NaO3Cl in P213, (001) surface, 9.9 Å film; r2SCAN+D3(BJ); calculated bandgap energy: 6.03 eV
CdO, (10-10) thin film, t ≈ 13 Å, outermost O atoms replaced with Te; HSEsol; calculated bandgap energy: 0.00 eV
orthorhombic CSiV3(001) slab in Pnma, no. 62, slab thickness = 11.1 Å; rev-vdW-DF2; calculated bandgap energy: 0.00 eV
orthorhombic PbRuSn in Ima2, no. 46; HSE06; calculated bandgap energy: 0.00 eV
Ni5GeAs2, (001) film, about 11 Å thick (on the ordered crystal's own axes); LDA; calculated bandgap energy: 0.00 eV
orthorhombic ClMnS2Sb(010) slab in Pnma, no. 62, slab thickness = 5.7 Å; PBEsol (remark: not the ground state; doubtful: the gap is so narrow that the bands may be crossed or inverted); calculated bandgap energy: 0.12 eV
Sc4AgCu in P4/mmm; HSE06; calculated bandgap energy: 0.00 eV
PdPtS4 in Fdd2; HSE06; calculated bandgap energy: 0.00 eV
rhombohedral SSb2Te2 in R-3m, no. 166, isolated sheet, 1L; LDA (VWN)+SOC; calculated bandgap energy: 0.47 eV
monoclinic AuSe3SrY(010) slab in P21/m, no. 11, slab thickness = 10.2 Å; r2SCAN; calculated bandgap energy: 1.62 eV
Ga2LaPd2Sc, (10-10) thin film, t ≈ 12 Å, outermost Ga atoms replaced with Al; HISS; calculated bandgap energy: 0.00 eV
MnNi2, (001) thin film, ~11 Å thick ({100} of the parent cubic lattice); HSE06; calculated bandgap energy: 0.00 eV
orthorhombic AsSbTe3 in Pnma, no. 62, isolated sheet, 1L; sX-LDA; calculated bandgap energy: 0.88 eV
Cu2SnS3 in Fdd2, (010) surface, 17.1 Å film; HISS; calculated bandgap energy: 1.22 eV
cubic I6MnRb2(111) slab in Fm-3m, no. 225, slab thickness = 6.4 Å; HSE06; calculated bandgap energy: 0.52 eV
U2CoPtSn in Pmc21; PBEsol; calculated bandgap energy: 0.00 eV
orthorhombic Ni3Pd2PtSi4 in Amm2, no. 38; PBEsol; calculated bandgap energy: 0.00 eV
HfNi2Ru4Zn in Amm2; HSE06; calculated bandgap energy: 0.00 eV
cubic S2Sn in Fm-3m, no. 225; HSE12s; calculated bandgap energy: 0.00 eV; vs observed: S2Sn (P-3m1): band gap = 2.31 eV
SrCl4 in P-1, (100) surface, 5.1 Å film; PBEsol; calculated bandgap energy: 2.70 eV
rhombohedral LaSeTeTl in R3m, no. 160; HSE12s+SOC; calculated bandgap energy: 1.67 eV
orthorhombic Pd3Pt4(010) slab in Immm, no. 71, slab thickness = 7.8 Å; HSE06; calculated bandgap energy: 0.00 eV
Cu2SiS3 in Imm2, (010) surface, 10.8 Å film; r2SCAN+D4; calculated bandgap energy: 0.56 eV; vs observed: bulk Cu2SiS3 (Cc): band gap = 2.56 eV (powder)
AlBiO3, (100) thin film, thickness t ≈ 8 Å (ordered-cell indices), Y substitution at the outermost Bi sites; HSE06; calculated bandgap energy: 3.88 eV
orthorhombic AlPd2Sr2(100) slab in Fdd2, no. 43, slab thickness = 7.7 Å; optB88-vdW; calculated bandgap energy: 0.00 eV
orthorhombic Mo2TaTi(001) slab in Cmcm, no. 63, slab thickness = 4.5 Å; WC; calculated bandgap energy: 0.00 eV
scheelite-type O4VY; HSE06; calculated bandgap energy: 4.53 eV; vs observed: O4VY (I41/amd): band gap = 3.8 eV
tetragonal BiSc3Te2(110) slab in I4/mmm, no. 139, slab thickness = 11.7 Å; HSE06; calculated bandgap energy: 0.00 eV
monoclinic Hf2N3Sc2 in C2/m, no. 12; OFR2; calculated bandgap energy: 0.00 eV
Ti5Ru4Al in P4/mmm, (101) surface, 12.0 Å film; HSE06; calculated bandgap energy: 0.00 eV
NiAs-type AlP(10-10) slab in P63/mmc, no. 194, slab thickness = 18.6 Å; LDA; calculated bandgap energy: 0.00 eV; vs observed: bulk AlP (zincblende, F-43m): band gap = 2.45 eV (298 K, indirect)
monoclinic Pd5Te2 in C2/m, no. 12; r2SCAN; calculated bandgap energy: 0.00 eV